B5PAsSb3 (space group R3m, #160), (10-10) biaxial strain, ε_∥ = +1.5%, ε_⊥ = 0 / DFT-r2SCAN / lowest optical-branch frequency at the BZ center (negative for an imaginary mode): 71.79 cm⁻¹
Sc2MnAgC (space group P4/mmm, #123), uniaxial [001] strain of +1% / DFT-r2SCAN / mean density of states in a window of roughly ±0.4 eV centred on E_F: 0.480 states/eV per atom / highest Gamma-point phonon wavenumber of the calculated cell: 692.7 cm⁻¹ / maximum local spin moment: 3.142 Bohr magnetons / strain energy: 1.079 meV atom⁻¹ / axial stress under uniaxial loading (tensile positive): 2.090 GPa
Sr4PbS5 (space group I4/mmm, #139) / PET-MAD-S 1.6 (machine-learned potential) / compression modulus: 54 GPa
Sb4S3SeTe2 (space group R3m, #160) / r²SCAN+D3(BJ) / E_form: -0.22 eV atom⁻¹
MgAg3 (space group I4/mmm, #139) / SG4 / atomic volume: 17.0 Å³/atom; vs measured: MgAg3 (Pm-3m): volume 17.34 Å³/atom (diffraction)
Ca2ScAuO6 (space group Fm-3m, #225) / DFT-HSE06 (remark: doubtful) / electron band mass: 0.52 m_e
Ba3PbSn2O9 (space group P-3m1, #164) / DFT-r2SCAN (remark: without LO-TO splitting) / highest-frequency Γ mode without LO–TO splitting: 737 cm⁻¹
Y3Co2Ni (space group P4/mmm, #123) / DFT-HSE06 / calculated band-gap energy: 0.00 eV
Ba2Y2LiAg3 (space group I4mm, #107), uniaxial [001] strain of -0.5% / DFT (LDA) / atomic volume: 26.0 Å³/atom
LiAg2Al3Te6 (space group P31m) / LC-ωPBE / calculated band-gap energy: 5.14 eV
BaIrRhO6 (space group P312, #149), under uniaxial strain of +1% in the [0001] direction, other dimensions fixed / DFT-r2SCAN / mean density of states in a window of roughly ±0.2 eV centred on E_F: 0.469 states/eV per atom / strain energy: 0.419 meV atom⁻¹ / axial stress under uniaxial loading (tensile positive): 0.937 GPa
pyrite FeS2 (space group Pa-3, #205) / DSH / calculated smallest direct gap: 2.896 eV
Ti2GeO6 (space group P-31m, #162) / DFT-PBEsol (remark: without LO-TO splitting) / highest-frequency Γ mode without LO–TO splitting: 737 cm⁻¹
BeCu2Br4 (space group I-42m, #121) / PET-OMAD-S (machine-learned potential) / elastic constant C44: 19.96 GPa / Poisson's ratio (Voigt–Reuss–Hill average): 0.306 / longitudinal wave speed c_L in a polycrystal: 3.135 km/s / polycrystalline shear wave velocity: 1.657 km/s / Θ_D (elastic): 193.9 K
ordered Ba0.75Sr0.25O (space group Pm-3m, #221), strained +3% in shear between [110] and [001] / DFT-r2SCAN / mean nearest-neighbour distance: 2.731 Å / shortest Sr nearest-neighbour distance: 2.731 Å / maximum distance from Sr to its first-shell neighbors: 2.731 Å
Mg2Zn2S3Te (space group P3m1), at 2 GPa / DFT-HSE06 (remark: without LO-TO splitting) / highest-frequency Γ mode without LO–TO splitting: 417 cm⁻¹